Simulation summary

Measurements on unstrained NbN (δ, cubic, Fm-3m) find a band gap of 0 eV (a metal, no gap). At the rSCAN level, WC-type niobium mononitride (+1% biaxial strain in the (0001) plane) shows a calculated E_gap of 0.00 eV.
According to GGA-PBE, a sheet of TiHfS2Se2 (remark: doubtful: it includes the strain energy of another functional's geometry) has a heat of formation of -1.21 eV atom⁻¹.
According to GW (G0W0@PBE), alpha-lithium aluminum oxide in R-3m (+2.4% uniaxial strain along [1-100]) has a calculated E_gap of 8.54 eV.
According to PBE+D3(BJ), zinc germanium nitride in P-6m2 has a heat of formation of 0.69 eV atom⁻¹.
At the revPBE level, SrCuOF in P4/nmm shows a heat of formation of -2.12 eV atom⁻¹.
According to MACE-MPA-0 (machine-learned potential), In3Ga5N8 in Pm has a bulk modulus of 127 GPa.
In the lab, unstrained GaAs (F-43m) shows a highest zone-centre phonon of 268.2 cm⁻¹ (far-infrared ellipsometry). According to MS2, zinc-blende GaAs in F-43m (-3% uniaxial strain along [001]) (remark: without LO-TO splitting) has a highest-frequency Γ mode without LO–TO splitting of 277 cm^-1.
As measured, MnPd (Pm-3m) has a volume of 15.63 Å³/atom (diffraction). At the MACE-MPA-0 (machine-learned potential) level, CsCl-type MnPd (remark: not the ground state) shows a cell volume per atom of 15.2 Å^3/atom.
As measured, unstrained HfO2 (monoclinic, P21/c) has a band gap of 5.8 eV. According to HSE06@PBE, monoclinic HfO2 in P21/c (+3% uniaxial strain along [100], other dimensions held) has a calculated E_gap of 5.73 eV.
According to GGA-PBEsol, Li₂AgSn in F-43m (at 5 GPa) has a DOS near E_F (about ±0.2 eV) of 0.241 states/eV per atom, a mean carrier speed at the Fermi energy of 10.71 10⁵ m/s, an orientationally averaged unscreened plasma frequency of 6.886 eV and a mean ρ_0 × λ over crystal directions of 11.39 10⁻¹⁶ Ω m².
At the PET-OMAD-S (machine-learned potential) level, RbCuTe in P4/nmm shows a cell volume per atom of 28.3 Å^3/atom.
At the PW91 level, alpha-scandium shows a DOS near E_F (about ±0.2 eV) of 2.011 states/eV per atom, a mean carrier speed at the Fermi energy of 2.318 10⁵ m/s, an orientationally averaged unscreened plasma frequency of 3.779 eV, a ħω_p,ab of 3.095 eV, a Drude plasma energy ħω_p along the c axis of 4.867 eV and a mean ρ_0 × λ over crystal directions of 8.997 10⁻¹⁶ Ω m².
At the GGA-PBE level, CsB₂C₆ in Amm2 (-0.8% uniaxial strain along [010]) (remark: doubtful) shows an E_strain of 1.007 meV per atom.
At the HSE06 level, Ca2VN3 in C2/c (+2.25% biaxial strain in the (001) plane) shows a calculated E_gap of 2.74 eV.
At the BLYP level, La₂CoZrO₆ in Fm-3m (remark: not the ground state) shows a DOS near E_F (about ±0.2 eV) of 0.328 states/eV per atom, a spin polarisation near the Fermi level of 86.93 % and a largest local magnetic moment (spin contribution) of 0.940 μ_B.
When unstrained Ba2YNbO6 (Fm-3m) is measured, the band gap is 3.8 eV (powder, diffuse reflectance). According to HSE06@PBE, double perovskite BYNO (+1.8% shear strain between [110] and [001]) has a calculated E_g^dir of 4.844 eV.
According to GGA-PBE, CuIn in P4/mmm (started as Cmmm) has a DOS near E_F (about ±0.2 eV) of 0.364 states/eV per atom and a structural energy difference relative to the P4/mmm form of -0.95 meV per atom.
At the HSEsol level, Hf₂PbSiO₈ in I-4m2 shows a calculated E_g^dir of 3.798 eV.
According to GGA-PBEsol, La₂FeCoO₆ in P-1 (+4.5% uniaxial strain along [100], other dimensions held) has a largest local magnetic moment (spin contribution) of 3.581 μ_B, an E_strain of 19.24 meV per atom and a longitudinal stress in uniaxial tension (+) or compression (−) of 12.02 GPa.
According to GGA-PBEsol, BaMnPb₂ in I4/mmm (remark: not the ground state) has a net magnetic moment μ of 0.98 μ_B/atom.
Experiment gives BAs (cubic, F-43m) a Poisson's ratio of 0.22. According to rev-vdW-DF2, boron arsenide in P6₃/mmc (remark: doubtful) has an elastic stiffness coefficient c44 of 6.31 GPa and a ν (Hill average) of 0.230.
According to GGA-PBEsol, VPbS₂ in P6₃/mmc (remark: doubtful) has a DOS near E_F (about ±0.2 eV) of 0.353 states/eV per atom.
At the SevenNet-l3i5 (machine-learned potential) level, YNbCoAu in Amm2 (-1.5% uniaxial strain along [001]) shows an E_strain of 0.351 meV per atom and a longitudinal stress in uniaxial tension (+) or compression (−) of -0.403 GPa.
At the SevenNet-0 (machine-learned potential) level, HfWTi₂O₈ in Pm (-4.5% uniaxial strain along [100]) shows an E_strain of 8.037 meV per atom and a longitudinal stress in uniaxial tension (+) or compression (−) of -4.739 GPa.
According to PBE0@PBE, ordered W₀.₅Mo₀.₅S₁.₅Te₀.₅ in P3m1 (+0.75% shear strain between [1-100] and [0001]) has a calculated E_gap of 1.56 eV.
According to SCAN, Sn₅Si₂C in P3m1 has a DOS near E_F (about ±0.2 eV) of 0.294 states/eV per atom.
At the HSE06@PBE level, ordered W₀.₅Mo₀.₅Te₂ in P-6m2 shows a calculated E_gap of 1.12 eV.
At the r²SCAN level, GeSi5 in Cm (+2.4% biaxial strain in the (001) plane, other dimensions held) (remark: doubtful) shows an E_strain of 16.38 meV per atom.
At the GGA-PBEsol level, IrCu₂ in P-3m1 (-4.5% biaxial strain in the (0001) plane, other dimensions held) shows a DOS near E_F (about ±0.2 eV) of 0.538 states/eV per atom and an E_strain of 119.2 meV per atom.
Measurements on SnO2 (P42/mnm) find a band gap of 3.6 eV (bulk). According to GGA-PBEsol, stannic oxide in C2 has a calculated E_g^dir of 2.429 eV.
According to EAM (force field), Mg₃PdAu₈ in P-4m2 has a cell volume per atom of 18.3 Å^3/atom.
According to GGA-PBE, MnCoB₂ in I-4m2 has a cell volume per atom of 8.0 Å^3/atom.